Within PET-OMat-S (machine-learned potential), the tantalum molybdenum nitride TaMoN2 in P-6, hexagonal (remark: without LO-TO splitting) is found to have an ω_max(Γ) of 669 cm-1. ordered Cd0.5Zn0.5S in P-4m2, tetragonal was studied in r²SCAN (remark: without LO-TO splitting), where its ω_max(Γ) equals 310 cm-1. Sn4S5Te3 in Cm was studied in PET-OMat-S (machine-learned potential) (remark: without LO-TO splitting), where its ω_max(Γ) equals 274 cm-1. cubic perovskite MgKF3 in Pm-3m, cubic (+0.5% biaxial strain in the (110) plane) was studied in PBE (remark: without LO-TO splitting), where its ω_max(Γ) equals 427 cm-1. As measured, unstrained MgKF3 (Pm-3m) has a highest zone-centre phonon of 456.7 cm⁻¹ (single crystal, infrared reflectivity at room temperature). Within PBEsol, rock-salt YbSe (+3% biaxial strain in the (001) plane) (remark: without LO-TO splitting) is found to have an ω_max(Γ) of 148 cm-1. Within PBEsol, ordered Cs0.5Rb0.5Cl in P-3m1, trigonal (+1% biaxial strain in the (0001) plane) (remark: without LO-TO splitting) is found to have an ω_max(Γ) of 141 cm-1. Within r²SCAN, half-Heusler BiCoZr (remark: without LO-TO splitting) is found to have an ω_max(Γ) of 219 cm-1. intermetallic Co4FePt3 in I4/mmm, tetragonal was studied in PET-OMat-S (machine-learned potential) (remark: without LO-TO splitting), where its ω_max(Γ) equals 242 cm-1.